1. tetragonal Ba3HfSn2O9 in P4/mmm, No. 123: PBE volume 14.7 Å^3/atom
2. hexagonal Ba3BPO7 in P6_3mc, No. 186, +1.5% strain applied along the [0001] axis: PET-OMAD-S (machine-learned potential) volume 16.1 Å^3/atom
3. h-MgO: PBEsol volume 11.1 Å^3/atom [experiment: MgO (Fm-3m): volume 9.34 Å³/atom (296 K, diffraction)]
4. trigonal Mg3Sb2 in P-3m1, No. 164, +0.8% strain applied along the [0001] axis: LDA volume 25.1 Å^3/atom [experiment: unstrained Mg3Sb2 (P-3m1): volume 26.18 Å³/atom (diffraction)]
5. tetragonal Al2TaNbO8 in I-4m2, No. 119: LDA volume 10.4 Å^3/atom
6. LaYAl2O6 in R32, -0.5% biaxial strain in the (0001) plane: LAK volume 10.7 Å^3/atom
7. L12 Ni3Pt, (001)-plane biaxial strain: +2.25%: MEAM (force field) volume 12.2 Å^3/atom
8. In6SbAs5 in P3m1: PBEsol volume 29.2 Å^3/atom
9. monoclinic W3TiS4Te4 in Pm, No. 6: r2SCAN+D3(BJ) volume 22.2 Å^3/atom
10. ZnCdSeTe in Pmm2, +1% uniaxial strain along [010]: PBE+D4 volume 28.8 Å^3/atom
11. rhombohedral Al2O3 in R3m, No. 160, P = 7.5 GPa: PBEsol volume 8.8 Å^3/atom [experiment: Al2O3 (R-3c) at ambient pressure: volume 8.49 Å³/atom (diffraction)]
12. cubic TiPdAgIn in F-43m, No. 216: PBEsol volume 16.7 Å^3/atom
13. monoclinic Y6ScInN8 in C2/m, No. 12, +2.4% strain applied along the [001] axis: LDA volume 13.6 Å^3/atom
14. WMoSe3Te in P3m1: PBE+D3(BJ) volume 20.8 Å^3/atom
15. orthorhombic TiAl3 in Pmm2, No. 25: PBEsol volume 15.9 Å^3/atom
16. orthorhombic WMoS6 in Amm2, No. 38, (001)-plane biaxial strain: +4.5%: rVV10 volume 22.7 Å^3/atom
17. cubic WNi2Al in Fm-3m, No. 225, P = 12 GPa: PBEsol volume 11.9 Å^3/atom
18. trigonal TiSi3C4 in P3m1, No. 156, (0001)-plane biaxial strain: -0.8%: GFN1-xTB (tight binding) volume 11.1 Å^3/atom
19. Mo2GaC MAX phase in P6_3/mmc, No. 194, (11-20)-plane biaxial strain: -1.2%: PBEsol volume 12.9 Å^3/atom
20. rutile TiO2 in P4_2/mnm, No. 136: revPBE volume 10.8 Å^3/atom [experiment: volume 10.41 Å³/atom (diffraction)]
21. BaCaZrSnO6 in F-43m: PBEsol volume 13.9 Å^3/atom
22. PbSnSSe in R3m, -1.6% biaxial strain in the (0001) plane: PBEsol volume 25.6 Å^3/atom
23. monoclinic YGa3Al2N6 in Cm, No. 8: PET-OMAD-S (machine-learned potential) volume 12.0 Å^3/atom
24. cubic Ti2MnOs in Fm-3m, No. 225, P = 3 GPa: PBE volume 13.9 Å^3/atom